Calculated properties

r2SCAN+D4 run on AlAsO3 (R-3) finished: static dielectric constant = 7
r²SCAN run on HfZrO4 (P21/c) finished: static dielectric constant = 30; vs experimental value: Hf0.5Zr0.5O2 (ferroelectric orthorhombic, Pca21): static permittivity = 40 (film, 10 nm, C-V measurement)